Calculated properties

Re2S3Se (space group P3m1)
functional: PBE+D3(BJ)
density of states at the Fermi level: 0.864 states/eV per atom
shear modulus (Hill average): 30.55 GPa
Young's modulus (Hill average): 76.22 GPa
elastic constant C11: 108.2 GPa
elastic constant C12: 14.08 GPa
elastic constant C13: 34.17 GPa

PtNiSi2 (space group P4mm, No. 99), +1% uniaxial strain along [100]
functional: PBEsol
density of states within about 0.2 eV of the Fermi level: 0.268 states/eV per atom
mean Fermi velocity: 5.596 10⁵ m/s
energy relative to the unstrained cell: 0.271 meV/atom
uniaxial stress, positive in tension: 0.702 GPa

BaMnSb2 (space group I4/mmm, No. 139)
functional: PW91
remark: not the ground state
net magnetic moment: 1.03 μB/atom

PtInAl (space group F-43m)
functional: PBEsol
elastic constant C44: 28.74 GPa
Poisson's ratio (Hill average): 0.392
longitudinal speed of sound in a polycrystal: 4.115 km/s
transverse speed of sound in a polycrystal: 1.736 km/s
elastic Debye temperature: 217.3 K

cesium tin(IV) iodide double perovskite
functional: SCAN
volume: 45.4 Å³/atom
lab value: volume = 43.67 Å³/atom (293 K, diffraction)

Ti2CSi (space group Pmmn, No. 59), at 3 GPa
functional: PBE
volume: 13.0 Å³/atom

ScB5N6 (space group R32)
functional: PBE+D3(BJ)
volume: 9.5 Å³/atom

MoNbS2Se2 (space group P-6m2, No. 187)
functional: r2SCAN+rVV10
density of states within about 0.2 eV of the Fermi level: 0.430 states/eV per atom

iron(II) oxide (space group I-4m2, No. 119), at 3 GPa
functional: LDA
remark: doubtful
volume: 9.9 Å³/atom
lab value: FeO (R-3m) at ambient pressure: volume = 10.05 Å³/atom (10 K, diffraction)

silver arsenate (space group P-43n, No. 218), on the lattice of Ag3PO4
functional: PBEsol
lowest optical phonon at the zone centre (negative if imaginary): -35.58 cm⁻¹

PtVSi (space group P6_3/mmc, No. 194), -1.5% biaxial strain in the (0001) plane
functional: CHGNet 0.3.0 (machine-learned potential)
energy relative to the unstrained cell: 1.883 meV/atom
mean in-plane stress, positive in tension: -1.206 GPa

SrCeO3 (space group P3m1), +0.8% biaxial strain in the (0001) plane
functional: CHGNet 0.3.0 (machine-learned potential)
energy relative to the unstrained cell: 1.248 meV/atom
mean in-plane stress, positive in tension: 1.571 GPa